DFT results

Crystal & Symmetry & Case & observed & Theory & Remark & Result \\
\hline
CsCl-type CoFe & - & +1.6% strain along [001], no Poisson relaxation & unstrained Fe0.5Co0.5 (Pm-3m): saturation moment per atom 2.42 μB (magnetization) & rVV10 & - & net magnetic moment μ 2.26 μB/atom \\
AgCu$_{8}$ & P$\bar{3}$1m, No. 162 & uniaxial [1$\bar{1}$00] strain of +1% & - & TM & - & calculated E$_{gap}$ 0.00 eV \\
NiPd2CuSn4 & C2/m & -1.2% uniaxial strain along [001] & - & PBEsol & - & density of states within about 0.2 eV of the Fermi energy 0.466 states/eV per atom; energy difference ΔE with respect to the unstrained lattice 0.589 meV per atom; stress along the uniaxial loading direction (positive for tension) -0.788 GPa \\
Ni$_{2}$Se$_{3}$ & P2$_{1}$/m, No. 11 & - & - & MACE-MPA-0 (machine-learned potential) & - & atomic volume 18.0 Å³ per atom \\
GeSi$_{13}$ & Cm, No. 8 & - & - & GFN1-xTB (tight binding) & doubtful & average electron effective mass 0.40 m_e \\
antiperovskite Ca$_{3}$SnO & Pm$\bar{3}$m, No. 221 & pressurized to 0.5 GPa & - & HSE06 & - & calculated E$_{gap}$ 0.44 eV \\
Ir$_{3}$Te$_{4}$ & R$\bar{3}$m, No. 166 & under biaxial strain of -1.6% in the (11$\bar{2}$0) plane & - & v2-sregTM & - & density of states within about 0.2 eV of the Fermi energy 0.869 states/eV per atom \\
Lu$_{3}$Cu$_{3}$SeS$_{5}$ & P31m, No. 157 & - & - & HSE06 & - & atomic volume 20.4 Å³ per atom \\
F (fluorine) & Cmce, No. 64 & - & - & HSE06+D3 & - & calculated E$_{gap}$ 6.55 eV \\
TiNiSi4 & F222 & - & - & MACE-MPA-0 (machine-learned potential) & - & Voigt–Reuss–Hill shear modulus 54.42 GPa; modulus of elasticity (Hill average) 143.3 GPa; isotropic Poisson ratio (VRH) 0.317; longitudinal sound velocity v$_{l}$ (polycrystalline) 6.595 km/s; polycrystalline shear wave velocity 3.416 km/s; Θ$_{D}$ (elastic) 484.3 K \\
Cd$_{5}$ZnSSe$_{5}$ & P3m1, No. 156 & - & - & PBE0-1/3 & - & calculated E$_{gap}$ 2.79 eV \\
FePt$_{2}$Ni & P4/mmm, No. 123 & under biaxial strain of +1.5% in the (001) plane & unstrained FePt2Ni (ferronickelplatinum, P4/mmm): a = 3.871, c = 3.635 Å, density 15.39 g/cm³ (calculated from X-ray cell) & r2SCAN & - & cell parameter a 3.912 angstrom; cell parameter along the c axis 3.577 angstrom; volumetric mass density 15.31 g/cm^3; average nearest-neighbour interatomic distance 2.651 angstrom; smallest first-neighbour distance of nickel 2.651 angstrom; distance from Ni to its farthest first-shell neighbor 2.766 angstrom \\
CdCN$_{2}$ (cadmium cyanamide) & R$\bar{3}$m, No. 166 & - & volume 13.10 Å³/atom (diffraction) & HSE06 & - & atomic volume 13.4 Å³ per atom \\
RhCu11 & C2/m & - & - & PBEsol & - & lowest zone-center optical phonon frequency (negative if imaginary) 110.7 cm-1 \\
NaAuSe & Cmcm & - & - & BEEF-vdW & - & atomic volume 26.7 Å³ per atom \\
NbReS$_{3}$Se & P3m1, No. 156 & - & - & HSE06 & - & density of states within about 0.2 eV of the Fermi energy 0.314 states/eV per atom; spin polarisation of the electronic states near the Fermi level 1.64 %; highest spin moment of any atom 0.637 μ_B \\
Sc$_{4}$Ge$_{2}$N & I4/mmm, No. 139 & - & - & r2SCAN & - & cell parameter a 4.249 angstrom; cell parameter along the c axis 14.24 angstrom; volumetric mass density 4.380 g/cm^3; average nearest-neighbour interatomic distance 2.372 angstrom \\
C$_{3}$I$_{3}$N$_{3}$ & R$\bar{3}$c, No. 167 & pressurized to 4.5 GPa & - & rVV10 & - & average electron effective mass 0.78 m_e \\
C$_{16}$H$_{24}$Cl$_{2}$N$_{2}$O$_{4}$ & P$\bar{1}$, No. 2 & under biaxial strain of +1% in the (001) plane & - & rVV10 & - & energy difference ΔE with respect to the unstrained lattice 0.125 meV per atom; half-trace of the in-plane stress tensor (compression negative) 0.197 GPa \\
XeC$_{2}$O$_{4}$F$_{2}$ & C2/m, No. 12 & pressurized to 3 GPa & - & r²SCAN+D3(BJ) & - & atomic volume 14.0 Å³ per atom \\
Mg$_{2}$In$_{2}$O$_{5}$ & P6$_{3}$/mmc, No. 194 & - & - & SCAN & - & atomic volume 12.9 Å³ per atom \\
Pb$_{2}$CdH$_{6}$ & I4/mmm, No. 139 & - & - & WC & - & density of states within about 0.2 eV of the Fermi energy 0.117 states/eV per atom \\
BaAgAl$_{3}$ & I4mm, No. 107 & - & - & PBEsol+SOC & - & density of states within about 0.2 eV of the Fermi energy 0.464 states/eV per atom \\
Fe$_{5}$BPb$_{2}$ & I4/mcm, No. 140 & - & - & r2SCAN & - & net magnetic moment μ 1.67 μB/atom \\
Ca$_{6}$In$_{2}$O & Fm$\bar{3}$m, No. 225 & under biaxial strain of +2% in the (110) plane & - & r²SCAN+D3(BJ)-ATM & - & atomic volume 27.7 Å³ per atom \\
Y$_{4}$Al$_{5}$Zn & Amm2, No. 38 & +1% strain along [100], no Poisson relaxation & - & r²SCAN+SOC & - & density of states within about 0.2 eV of the Fermi energy 0.723 states/eV per atom \\
tetragonal barium titanate & P4mm, No. 99 & shear strain of +3.6% between the [100] and [001] directions & unstrained BaTiO3 (tetragonal, P4mm): band gap 3.2 eV (approximate) & AK13 & - & calculated E$_{gap}$ 2.44 eV \\
Ag3NO3Se & R3c & +1.5% uniaxial strain along [1-100] & - & PBEsol & - & atomic volume 14.7 Å³ per atom \\
Ag$_{2}$CaSiS$_{4}$ & Pmn2$_{1}$, No. 31 & - & - & B3LYP & - & strong-absorption onset (α = 10 μm⁻¹) 4.459 eV; R at 589 nm 15.30 %; n(589 nm) 2.285; k at 589 nm 0.000; n(193 nm) 2.350; k at 193 nm 1.428 \\
HfIrCu & Cmcm, No. 63 & - & - & HSE06 & - & lowest zone-center optical phonon frequency (negative if imaginary) 82.86 cm-1 \\
Ni$_{3}$Co$_{3}$Ga$_{2}$ & Pmmm, No. 47 & under biaxial strain of +2.4% in the (001) plane & - & HSE06 & doubtful: the cell isn't fully relaxed & net magnetic moment μ 0.87 μB/atom \\
Mn$_{3}$IrRhSe$_{8}$ & Cm, No. 8 & pressurized to 4 GPa & - & vdW-DF & not the ground state & net magnetic moment μ 0.66 μB/atom \\